Computed values

3R-tungsten disulfide, nanosheet, 1L / PBE+D3(BJ) / valence band maximum below the vacuum level: 5.7 eV [lab value: WS2 (R3m): ionisation energy = 5.74 eV (film, 1 layer)]
AlB5N6 (space group P-62m, no. 189) / rVV10 / volume: 10 Å³ per atom
AlGaInN3(010) slab (space group Cm, no. 8), thickness t = 9.8 Å / HSE06@PBE / EA: 3.7 eV
TaWCN (space group Pmm2), O substituting for N, under -2% of biaxial strain in the (001) plane (on the ordered crystal's own axes), 25% O / PBEsol / lattice constant a: 2.791 Å / lattice constant b: 2.862 Å / length of lattice vector c: 5.111 Å / ⟨d⟩ from the doped site to its 6 NNs: 2.202 Å / volumetric strain based on volume per atom: 0.088 %
α-molybdenum digermanide(001) slab, thickness t = 4.3 Å / PBEsol / E_surf: 2.4 J/m2
AgLi3 (space group Fm-3m, no. 225), neutral H in an interstitial position, simulation box of 32 atoms / PBEsol / near-Fermi-level density of states (DOS, window half-width ≈ 0.4 eV): 0.347 states/eV per atom
O3-TiNaO2, neutral Ti vacancy defect, simulation box of 28 atoms / r2SCAN (remark: doubtful) / net spin magnetic moment per cell: 3.001 Bohr magnetons
Ti2Hf2P3 (space group R3, no. 146), neutral Hf vacancy defect (next to 6 P and 3 Ti), simulation box of 28 atoms / PBE / mean radial shift ⟨Δr⟩ of the defect's first neighbours (negative if inward): -0.043 Å / largest displacement magnitude among host-lattice atoms: 0.097 Å
SiGe (space group P1) / GFN1-xTB (tight binding) / calculated occupied-unoccupied gap: 0.115 eV
AlCrB3(010) slab (space group Cm, no. 8), thickness t = 7.3 Å / PBEsol (remark: doubtful) / E_surf: 2.7 J/m2
MoNb, film with its surfaces parallel to the (100) planes, ca. 8 Å thick / WC / calculated electronic band gap: 0.0 eV
AuLi3(110) slab (space group Fm-3m, no. 225), thickness t = 13.2 Å / PBEsol / E_surf: 0.7 J/m2
MoTaS3Se (space group P3m1, no. 156), neutral Se-on-Mo antisite defect, simulation box of 24 atoms / PBE / near-Fermi-level density of states (DOS, window half-width ≈ 0.4 eV): 0.481 states/eV per atom
PdCoAs(001) slab (space group Pnma, no. 62), thickness t = 10.4 Å / PBE / E_surf: 1.3 J/m2
PbSnGe2(11-20) slab (space group P3m1, no. 156), thickness t = 4.5 Å / PBE+D3(BJ) / EA: 4.2 eV
PtHfSi (space group Pnma, no. 62), Ta replacing Hf, substituted fraction x = 1/8 / MACE-MPA-0 (machine-learned potential) / energy of substitution: 1.1 eV
ZrHfAl4C5 (space group R3m, no. 160), neutral Al vacancy defect (site 2 of 4), simulation box of 33 atoms / PBEsol / near-Fermi-level density of states (DOS, window half-width ≈ 0.4 eV): 0.268 states/eV per atom
corundum-type indium(III) sulfide(0001) slab, thickness t = 11.6 Å / HSE06@PBE / calculated electronic band gap: 1.7 eV [lab value: bulk In2S3 (I41/amd): band gap = 2.1 eV]
Al3AsSb2 (space group Imm2), (010) surface, 19.0 Å film / LDA / E_surf: 0.7 J/m2
Hf2SSeTe2 (space group P3m1, no. 156), neutral Hf vacancy defect (3-fold site), 24-atom host supercell, chemical potentials taken from the elemental phases / rev-vdW-DF2 / defect formation energy: 4.4 eV
SnTi3O8 (space group Immm, no. 71), N replacing O (site 1 of 3), 12.5% N doping / PBEsol (remark: doubtful) / calculated max. energy gap near E_F: 0.603 eV
In4NP2As(11-20) slab (space group R3m, no. 160), thickness t = 8.1 Å / PBEsol / average nearest-neighbour interatomic distance: 2.381 Å / vertical distance between the film's topmost and bottommost nuclei: 7.169 Å / shortest interatomic distance d_min: 2.075 Å
Co2MoTa3 (space group Fmm2, no. 42) / vdW-DF-cx (remark: doubtful: it includes the strain energy of another functional's geometry) / heat of formation: -0.2 eV per atom
paratellurite (tellurium dioxide), neutral Te vacancy defect, simulation box of 24 atoms / PBE+D3 / calculated occupied-unoccupied gap: 0.484 eV